Simulation summary

Crystal  Symmetry  System  Theory  Remark  Calculated energy band gap [eV]  observed
TaWS4  P-6m2  -  rVV10  -  0.0  -
monoclinic HfIr2TiO8  Pm  at 8 GPa  DFT-r2SCAN  -  0.0  -
cubic Au4InSb  F-43m  at 6 GPa  DFT-HSE06  -  0.0  -
Zn2SeTe  Pmn21  -  DFT-PBE  -  0.8  ZnSe0.5Te0.5 (alloy, F-43m): band gap 2.12 eV
WO2  P63/mmc  -  HSE06@PBE  -  1.8  -
monoclinic InGaO3  C2/m  -  HSE06@PBE  -  2.7  band gap 3.3 eV (β-Ga2O3 type, approximate)
W2Mo  P-3m1  -  rSCAN  -  0.0  -
monoclinic Al6Ga2P7N  Cm  +4.5% shear strain between [001] and [010]  HSE06@PBE  -  1.3  -
trigonal ordered Sn0.5Ge0.25Si0.25  P3m1  at 4.5 GPa  DFT-HSE06  -  0.4  -
rhombohedral vanadium(II) oxide  R-3m  +1% uniaxial strain along [0001]  PBE+U  -  1.8  -
zirconium(IV) selenide  -  nanosheet  DFT-HSE06  -  1.0  -
tetragonal Cr2FeRuN  P4/mmm  +2% biaxial strain in the (110) plane  PW91  -  0.0  -
WMo3O12  Pm  -1% biaxial strain in the (001) plane  DFT-PBEsol  -  1.1  -
ScBi2AlO6  P-6m2  -  DFT-PBE  -  1.3  -
ZrO2  P42/nmc  -  DFT-r2SCAN  -  4.7  band gap 5.8 eV (tetragonal)
boron nitride  -  nanosheet, +2% biaxial strain in its plane  DFT-HSE06  -  5.7  -
tetragonal lead metastannate  P4mm  -  DFT-PBE  doubtful  0.9  PbSnO3 (Fd-3m): band gap 2.8 eV (powder, UV-vis diffuse reflectance)
HfGeO4  I41/a  -  HSE06@PBE  -  6.2  -
hexagonal ordered W0.75Mo0.25Te2  P-6m2  -  GLLB-SC  -  1.1  -
hexagonal Ta5N6  P6_3/mcm  -  rev-vdW-DF2  -  0.0  -
tetragonal VNbCN  P4/mmm  -2.4% biaxial strain in the (001) plane  RPBE  -  0.0  -
orthorhombic MgCdHF3  Cmcm  +1.5% biaxial strain in the (001) plane, other dimensions held  AM05  -  4.1  -
orthorhombic titanium orthosilicate  Cmmm  -  GW (G₀W₀@PBE)  -  2.7  -
Ge5SiN8  I-4  +4.5% shear strain between [100] and [001]  HSE06@PBE  -  3.2  -